1. In5AlP2As4 in P4mm, no. 99, uniaxial [110] strain of +2%, laterally clamped: DFT-r2SCAN density of states within about 0.4 eV of the Fermi level 0.425 states/eV per atom
2. Ta3B4 in Immm, no. 71, +2.4% (001) biaxial strain, out-of-plane dimension fixed: DFT-r2SCAN mean distance to the nearest neighbour 2.090 Å, shortest distance from Ta to its first shell of neighbours 2.387 Å, longest distance from Ta to its first shell of neighbours 2.541 Å
3. Ru3Ir2NiAl2 in P4/mmm, no. 123: DFT-PBEsol volume 13.1 Å³/atom
4. B2 CaTe, under 0.5 GPa: r²SCAN50 theoretical band gap 2.46 eV [measured: CaTe (Fm-3m) at ambient pressure: optical gap = 4.1 eV]
5. PbCdSeTe in P3m1, no. 156: DFT-r2SCAN volume 36.6 Å³/atom
6. β-cristobalite SiO2 in I-42d, no. 122, +4.5% shear, axes [100] and [001]: SG4 (remark: doubtful) hole mass (harmonic mean over directions) 2.256 m_e
7. RuCuAl in Imma, no. 74, -0.5% uniaxial strain parallel to [001]: DFT-r2SCAN lattice constant a 4.652 Å, lattice constant b 5.022 Å, lattice constant c 6.615 Å, density 8.235 g/cm³, mean distance to the nearest neighbour 2.478 Å, shortest distance from Ru to its first shell of neighbours 2.728 Å
8. K2PuCl6 in C2/m, no. 12: PET-OMat-S (machine-learned potential) volume 33.9 Å³/atom [measured: volume = 31.14 Å³/atom (diffraction)]
9. In2Ga2SSe3 in Pm: HSE06+D3 electron effective mass 0.18 m_e
10. Co4AgTi5 in P4/mmm, no. 123: PBEsol+DMFT largest lasting moment of a d shell in the paramagnet 0.431 μB, largest instantaneous moment of a d shell 1.687 μB, mass enhancement of the quasiparticles 1.526
11. Sc4SiSe2S in Fmmm, no. 69: DFT-r2SCAN density of states within about 0.4 eV of the Fermi level 0.381 states/eV per atom
12. TiTa2 in P6_3/mmc, no. 194: rMS-RPBEl volume 18.6 Å³/atom